When Pd₉Cr₂Te in P4/mmm is calculated with r2SCAN meta-GGA, the formation energy from the elements is -0.2 eV per atom. We ran r2SCAN+rVV10 on Sc₂Te₅O₁₃ in P-1 and found that its formation energy from the elements is -1.9 eV per atom. We ran r2SCAN+rVV10 on ZrPoS in P3m1 and found that its formation energy from the elements is -1.3 eV per atom. We ran r2SCAN+rVV10 on C₁₀H₆Cl₄O₂P₂ in P2₁ and found that its formation energy from the elements is -0.4 eV per atom. When ULa₂Na₃Te₆ in C2/m is calculated with r2SCAN+rVV10, the formation energy from the elements is -1.5 eV per atom. When Ni₆GeSi in P4/mmm is calculated with r2SCAN meta-GGA, the formation energy from the elements is -0.3 eV per atom. We ran r2SCAN meta-GGA on Pt₇Pd₂NiSb₂ in Cmmm and found that its formation energy from the elements is -0.2 eV per atom. We ran r2SCAN+rVV10 on K2Pa2Te5 in Cmce and found that its formation energy from the elements is -1.2 eV per atom. When ZrSiAs in P4/nmm is calculated with r2SCAN meta-GGA, the formation energy from the elements is -0.8 eV per atom. When B2 ZnY is calculated with r2SCAN meta-GGA, the formation energy from the elements is -0.4 eV per atom. Experiment gives ZnY (Pm-3m) a formation enthalpy of -89.7 kJ/mol, or -0.465 eV per atom (give or take 0.023, extrapolated from higher temperatures, at 298 K, from the vapour pressure of zinc). When Li2HfZrIr2Ge2 in P-4m2 is calculated with r2SCAN meta-GGA, the formation energy from the elements is -0.8 eV per atom. We ran r2SCAN meta-GGA on Ga₂NiY in Cmmm and found that its formation energy from the elements is -0.7 eV per atom. When SnIrCoZr in F-43m is calculated with r2SCAN meta-GGA, the formation energy from the elements is -0.6 eV per atom. When SrCu3O4 in Pm-3n is calculated with r2SCAN+U, the formation energy from the elements is -1.3 eV per atom. When PmKTe₄ in P4/nbm is calculated with r2SCAN+rVV10, the formation energy from the elements is -1.1 eV per atom. When scandium zirconate in P-1 is calculated with r2SCAN meta-GGA, the formation energy from the elements is -3.8 eV per atom. When V14Al in P42/mnm is calculated with r2SCAN meta-GGA, the formation energy from the elements is 0.0 eV per atom. When Pd₆MnMg₂ in P4₂/mnm is calculated with r2SCAN meta-GGA, the formation energy from the elements is -0.5 eV per atom. When MnLi₂Br₅ in Cm is calculated with r2SCAN+U+rVV10, the formation energy from the elements is -1.3 eV per atom. When La4NiPd in P4/mcc is calculated with r2SCAN meta-GGA, the formation energy from the elements is -0.3 eV per atom. When SnPdRhLaAs in P4/nmm is calculated with r2SCAN meta-GGA, the formation energy from the elements is -1.0 eV per atom. We ran r2SCAN+rVV10 on C9H8ClNO3 in P-1 and found that its formation energy from the elements is -0.2 eV per atom. When PbScPuO6 in P-31c is calculated with r2SCAN+U, the formation energy from the elements is -2.5 eV per atom. We ran r2SCAN+rVV10 on Bi₂AgSbS₆ in R3 and found that its formation energy from the elements is -0.3 eV per atom. When Tb₂PmK₃Se₆ in C2/m is calculated with r2SCAN+rVV10, the formation energy from the elements is -2.1 eV per atom. We ran r2SCAN+rVV10 on NpY₃Na₃Te₈ in R-3m and found that its formation energy from the elements is -1.5 eV per atom. We ran r2SCAN meta-GGA on Mn₄MoSc in F-43m and found that its formation energy from the elements is 0.0 eV per atom. When NpCa₃O₆ in R-3 is calculated with r2SCAN meta-GGA, the formation energy from the elements is -3.3 eV per atom. When Ir₁₂Hf₃Sc in P4/mmm is calculated with r2SCAN meta-GGA, the formation energy from the elements is -0.8 eV per atom. When KTl2AsI6 in R3 is calculated with r2SCAN+rVV10, the formation energy from the elements is -0.6 eV per atom.